Computed values

HISS gives the (010) surface of Y2LuScO6 (P21/c) (5.5 Å film) (remark: doubtful: it includes the strain energy of another functional's geometry) a surface formation energy of 1.51 J/m2.
HSE03 predicts that the (110) surface of Ag2PbBr4 (C2/m) (4.2 Å film) has a calculated band gap E_g of 2.37 eV.
DFT (PBEsol) gives the (101) face of Zr-Ni-Bi compound Zr4NiBi2 (I4/mcm, No. 140) (film 6.9 angstroms in thickness) a density of states N(E) averaged over approximately E_F ± 0.2 eV of 1.149 states/eV per atom.
DFT (PBEsol) predicts that an orthorhombic Cd2SnO4(110) slab (film 9.7 angstroms in thickness) has a VBM depth below vacuum of 5.27 eV.
DFT (PBEsol) predicts that a (110) film of Y2PtIn (about 10 Å thick (on the ordered crystal's own axes)) has a density of states N(E) averaged over approximately E_F ± 0.2 eV of 0.677 states/eV per atom.
HSE06 hybrid DFT gives NaGeCl3 (R3c, No. 161) a calculated largest gap near E_F of 4.704 eV and a calculated occupied-unoccupied gap of 4.704 eV.
HSE06 hybrid DFT predicts that Rb2CdSn (Cmcm) has a calculated largest gap near E_F of 0.549 eV and a calculated occupied-unoccupied gap of 0.549 eV.
MACE-MPA-0 (machine-learned potential) predicts that a neutral As vacancy (site 2 of 4) in In6PAs4Sb (P3m1) (36-atom cell, from the pure elements) has an energy of formation of 2.00 eV.
rVV10 predicts that MnSeF (P3m1) has a lowest q = 0 optical phonon frequency ν_opt (minus sign if imaginary) of 133.6 cm-1.
r2SCAN meta-GGA predicts that the (010) surface of Au3Cu2In (Cmmm) (6.5 Å film) has a density of states N(E) averaged over approximately E_F ± 0.2 eV of 0.308 states/eV per atom.
DFT (PBEsol) gives Sc2IrAl (P4/mmm) (remark: without LO-TO splitting) a highest phonon wavenumber at q = 0 (without LO–TO splitting) of 291 cm-1.
DFT (PBEsol) predicts that ordered SnS0.2Te0.8 (R-3m, No. 166) (remark: without LO-TO splitting) has a highest phonon wavenumber at q = 0 (without LO–TO splitting) of 184 cm-1.
r2SCAN meta-GGA predicts that the Y-Ni-Zn-Sn compound YNi4ZnSn2 (R-3m, No. 166) has a unit-cell edge length a of 4.217 Å, a lattice constant c of 24.70 Å, a theoretical density of 8.204 g/cm3, an average nearest-neighbor distance ⟨d_NN⟩ of 2.525 Å and a min. internuclear distance of 2.376 Å.
r2SCAN meta-GGA predicts that the (010) face of Sc-Ni-Zn compound Sc3NiZn2 (Cmmm, No. 65) (film 6.9 angstroms in thickness) has an average nearest-neighbor distance ⟨d_NN⟩ of 2.752 Å, a slab thickness between the outermost nuclei of 4.560 Å and a min. internuclear distance of 2.701 Å.
DFT-LDA gives an Ag_Rh center in Hf-Zr-Mo-Rh compound HfZrMoRh (F-43m, No. 216) (1/8 substitution) a density of states N(E) averaged over approximately E_F ± 0.4 eV of 0.796 states/eV per atom.
r2SCAN-L predicts that an In_Pd center in Ti-Pd compound TiPd2 (I4/mmm, No. 139) (1/18 substitution) has a density of states N(E) averaged over approximately E_F ± 0.4 eV of 0.575 states/eV per atom.
HSE06 hybrid DFT predicts that a Mg_Mn (q = 0) center (site 1 of 2) in MgMn2P2O8F2 (P1, No. 1) (30-site supercell) has an average nearest-neighbor outward relaxation at the defect site of 0.032 Å and a largest displacement magnitude among host-lattice atoms of 0.688 Å.
r2SCAN+D3(BJ) gives a Sn_P center in ordered Mg0.5Zn0.5SiP2 (I-4, No. 82) (1/16 substitution) a substitution energy of 2.50 eV.
r2SCAN+D3(BJ) predicts that a Se_C (q = 0) center in a sheet of Ta3CSe3 (28-site supercell) has a workfunction of 5.01 eV.
AM05 predicts that a V_Pb (q = 0) center (next to 1 Se and 5 Te) in Pb2CdSeTe2 (C2/m, No. 12) (36-site supercell) has a calculated occupied-unoccupied gap of 0.000 eV.
DFT (PBEsol) gives CaSn2Ge2O9 (C2) an energy relative to the composition-weighted average of CaGe4O9 and CaSn4O9 in their C2 forms of 44.39 meV atom⁻¹.
r2SCAN meta-GGA predicts that the (110) face of Nb-Pd compound NbPd2 (I4/mmm, No. 139) (film 7.1 angstroms in thickness) has a workfunction of 4.62 eV.
r2SCAN meta-GGA gives the (0001) face of Zr-Cu compound ZrCu3 (P63/mmc, No. 194) (film 8.4 angstroms in thickness) a workfunction of 4.27 eV.
HSE06+SOC predicts that a Nb_Ag center in 2H delafossite AgAlO2 (1/8 substitution) (remark: doubtful: the moment doesn't fit the electron count, so bands are partly filled on this k-mesh) has a calculated largest gap near E_F of 0.453 eV, a calculated occupied-unoccupied gap of 0.000 eV, a net spin magnetisation per cell of 1.001 μ_B, a maximum site-projected spin moment of 0.577 μ_B and a largest orbital moment magnitude on any atom of 0.483 μ_B. In experiments on undoped AgAlO2 (Pna21), the band gap is 2.95 eV (powder).
r2SCAN meta-GGA gives a La_i (q = 0) center in La-Y-Ga-Al compound LaYGa2Al2 (P-3m1, No. 164) (24-site supercell) a density of states N(E) averaged over approximately E_F ± 0.4 eV of 0.385 states/eV per atom.
HSE03 gives the (110) surface of La3NTeSe (P21/m) (3.8 Å film) a VBM depth below vacuum of 2.62 eV.
DFT (PBEsol) predicts that a (101) film of LaYAu4 (about 10 Å thick, with Ag for the outermost Au) has a density of states N(E) averaged over approximately E_F ± 0.2 eV of 0.552 states/eV per atom.
PBEsol0 gives Si substituting for Ge in PdGeSe3 (C2/m) (1 in 6) a calculated largest gap near E_F of 2.263 eV and a calculated occupied-unoccupied gap of 2.263 eV.
r2SCAN meta-GGA gives the (010) face of Ru-Co-Cu-Al compound RuCoCu2Al5 (Imm2, No. 44) (film 18.5 angstroms in thickness) a density of states N(E) averaged over approximately E_F ± 0.2 eV of 0.489 states/eV per atom, a spin polarization near E_F of -10.39 % and a maximum site-projected spin moment of 1.808 μ_B.
DFT (PBEsol) gives a V_Al (q = 0) center in antiperovskite Sm3AlC (40-site supercell) an average nearest-neighbor outward relaxation at the defect site of 0.106 Å and a largest displacement magnitude among host-lattice atoms of 0.106 Å.
HSE06 hybrid DFT predicts that FeCo4Pd3Pt3Cu (Pm) (remark: doubtful: the cell isn't fully relaxed) has a magnetization M of 1.21 μB/atom.
PET-OMAD-S (machine-learned potential) predicts that an Al_Cu (q = 0) center in V-Cu-Al compound V2CuAl (P4/mmm, No. 123) (32-atom host supercell, chemical potentials taken from the elemental phases) has an energy of formation of -0.21 eV.